Simulation summary

HSE12s gives a (101̄0)-oriented Y₆Ga₂Al surface (P6̄2m) (13.5 Å slab) a work function of 2.77 eV.
r²SCAN gives SnSiN₂ (Ima2) a highest zone-centre vibration of the computed cell of 916.7 cm⁻¹.
HSE06 predicts that α-Li₂O has a formation energy of -1.89 eV per atom. As measured, Li2O (Fm-3m) has a formation enthalpy of -598 kJ/mol (298 K, Kubaschewski thermochemical tables).
HSE06 gives a (101̄0)-oriented BaAu₅ surface (P6/mmm) (4.0 Å slab) (remark: doubtful) a density of states within about 0.2 eV of the Fermi level of 0.207 states/eV per atom.
r2SCAN+SOC gives the (100) surface of PtPd6Au2 (C2/m) (8.3 Å film) a surface energy of 1.66 J/m².
rVV10 gives ZrNbTe₄ (C2/m) a density of states within about 0.2 eV of the Fermi level of 0.612 states/eV per atom.
r²SCAN gives Zn₃SiGe₂C₃S₃ (P31m) a formation energy of -0.14 eV per atom.
SevenNet-l3i5 (machine-learned potential) predicts that Fe₄Ge (I4/m) (remark: doubtful: it relaxed to a cell whose proportions differ from the given one's by over 8%) has a bulk modulus of 133 GPa.
HISS gives neutral tantalum on the molybdenum site (Ta_Mo) (next to 6 Se) in Ta₂Mo₂Se₅Te₃ (P3m1) (cell size N_atoms = 36) (remark: doubtful) a net spin moment of the cell of 6.055 μB.
OFR2 gives BaSrMgPd (R3m) a density of states within about 0.4 eV of the Fermi level of 0.780 states/eV per atom.
r²SCAN predicts that magnesium at the indium position (Mg_In) (3-fold site) in Ba₂AgIn₂ (C2/m) (1 out of 12) has a substitution energy of 0.92 eV.
HSE06 predicts that a (101̄0)-oriented K₂HfH₆ surface (P6̄2m) (16.3 Å slab) has a calculated band gap of 3.91 eV.